Simulation summary

Stillinger-Weber (force field) gives HgZnTe₂ in P3m1, no. 156 (under biaxial strain of +1.5% in the (0001) plane) a volume of 31 Å³ per atom.

r2SCAN gives Zn₄S₃Se in Pm, no. 6 (uniaxial [001] strain of -0.75%) a volume of 20 Å³ per atom.

PBE gives TiN a volume of 10 Å³ per atom. In experiments on it, the volume is 9.49 Å³/atom (diffraction).

EAM (force field) gives Cu in I4/mmm, no. 139 a volume of 12 Å³ per atom. Experimentally, Cu (Fm-3m) has a volume of 11.83 Å³/atom (diffraction).

PET-OMAD-S (machine-learned potential) gives K3Ag3Bi2 in P-6m2 a volume of 30 Å³ per atom.

r²SCAN+rVV10 gives ScOH in Fddd, no. 70 a volume of 11 Å³ per atom.

LDA predicts that Al₃Sb₂Bi in I4̄m2, no. 119 has a volume of 29 Å³ per atom.

PBEsol predicts that HfNb₄N₅ in Immm, no. 71 (under an applied pressure of 5 GPa) has a volume of 11 Å³ per atom.

MACE-MPA-0 (machine-learned potential) gives Y₂CrMnO₆ in P6̄m2, no. 187 a volume of 13 Å³ per atom.

PET-MAD-S 1.6 (machine-learned potential) gives KGaF4 in I-4m2 a volume of 16 Å³ per atom. Experiment gives KGaF4 (Pnma) a volume of 14.56 Å³/atom (diffraction).

MACE-MPA-0 (machine-learned potential) gives VZr₂N₃ in I4/mmm, no. 139 a volume of 11 Å³ per atom.

PBE predicts that MgCuPCl in Pmm2, no. 25 has a volume of 23 Å³ per atom.

PET-MAD-S 1.6 (machine-learned potential) predicts that In₆Se₇ in P2₁/m, no. 11 (under an applied pressure of 1 GPa) has a volume of 26 Å³ per atom. Experiment gives In6Se7 (P21) at ambient pressure a volume of 25.55 Å³/atom (diffraction).

PBE predicts that LuNiFeO4 in R3m (-1% biaxial strain in the (0001) plane) has a volume of 12 Å³ per atom.

TPSS predicts that WC-type MoN in P6̄m2, no. 187 has a volume of 10 Å³ per atom. When MoN (P63mc) is measured, the volume is 10.01 Å³/atom (diffraction).

PBE gives high tridymite (SiO₂) a volume of 18 Å³ per atom. In experiments on it, the volume is 15.23 Å³/atom (diffraction).

r2SCAN gives Ta₃Ti₂C₅ in C2/m, no. 12 (uniaxial [010] strain of +1.5%) a volume of 11 Å³ per atom.

PET-OMat-S (machine-learned potential) gives Mg3Mn in Pm-3m a volume of 20 Å³ per atom.

PET-MAD-S 1.6 (machine-learned potential) gives Cu₂Cd₂N in P4/mmm, no. 123 a volume of 15 Å³ per atom.

PBE gives Mn3CoSi4 in R3 (-3% uniaxial strain along [0001]) a volume of 11 Å³ per atom.

rSCAN gives Ti₂MoWCN in Imm2, no. 44 a volume of 13 Å³ per atom.

PBEsol gives Ta₂Nb₃C₅ in P6̄m2, no. 187 a volume of 11 Å³ per atom.

PBE gives Fe₂CoNi in Cm, no. 8 a volume of 11 Å³ per atom.

SevenNet-0 (machine-learned potential) predicts that GaHfTaO₆ in P4₂nm, no. 102 (under an applied pressure of 7.5 GPa) has a volume of 11 Å³ per atom.